Simulation summary

Fe₂TiGa (#225) | revTPSS | atomic volume: 12 Å^3/atom; vs experimental value: volume = 12.54 Å³/atom (diffraction)
Ca₃Au₂Bi (#62) | r2SCAN+rVV10 | crystallographic density Dx: 7.36 g/cm³ | energy above the convex hull of competing phases: 62 meV/atom | cohesion energy: 3.66 eV/atom | D(EF): 0.41 per eV per atom